Compound  Space group  Case  Method  Volume [Å3/atom]  lab value
Ta2CrMoP4  P3m1, #156  -  PBEsol  14.3  -
GeSb2Te4  R-3m, #166  (10-10)-plane biaxial strain: +1.5%  PBE  31.3  -
In3GaTe4  P3m1, #156  (0001)-plane biaxial strain: -1%  PBE+D3(BJ)  33.5  -
Fe2CoPt  P2/m, #10  -  PET-OMat-S (machine-learned potential)  12.7  -
VCo3N  Pm-3m, #221  (001)-plane biaxial strain: +1.5%  PET-OMat-S (machine-learned potential)  10.8  -
Ni4GeSi  Pmn21  -  PBEsol  11.1  -
rock-salt YAs  Fm-3m  at 3 GPa  PET-OMAD-S (machine-learned potential)  22.9  YAs (Fm-3m) at ambient pressure: volume 24.21 Å³/atom (diffraction)
delafossite CuInO2  -  -3% strain applied along the [0001] axis  LDA  13.1  unstrained CuInO2 (R-3m): volume 13.60 Å³/atom (diffraction)
MnZn4S5  P3m1  -  SevenNet-l3i5 (machine-learned potential)  20.7  -
Si2GeSn  Pm, #6  (010)-plane biaxial strain: +4.5%  r2SCAN  25.9  -
HfZrTi2Si4  Pm  -  PET-OMAD-S (machine-learned potential)  15.8  -
SnGe3  R3m  +1% uniaxial strain along [0001]  PBE  27.4  -
In2PAs  P3m1  -  PBEsol  26.8  -
SiGe7  Cm  at 4 GPa  PET-OMAD-S (machine-learned potential)  21.2  -
Ta2WMoS8  Cm, #8  (001)-plane biaxial strain: +2.4%  PBE+D3(BJ)  18.7  -
Mo7Ir3  P3m1  -  MACE-MPA-0 (machine-learned potential)  15.2  -
In2Ga3P5  R3m  -  LDA  21.7  -
BaPbTi2O6  Pmm2, #25  -  PBE  14.0  -
Cd2STe  P3m1, #156  (0001)-plane biaxial strain: -0.75%  SCAN  29.6  -
Sn3Ge  C2/c  -3.6% biaxial strain in the (001) plane  MACE-MPA-0 (machine-learned potential)  25.4  -
Ni2AuAg  Pmm2, #25  -  EAM (force field)  14.4  -
Ti4C3N  R-3m, #166  (0001)-plane biaxial strain: -2.25%  PBE  9.7  -
RuCoPtSi6  Imm2, #44  (100)-plane biaxial strain: -0.75%  PBE  14.4  -
GeYSbS4  I-4m2, #119  under an applied pressure of 3 GPa  PET-MAD-S 1.6 (machine-learned potential)  22.4  -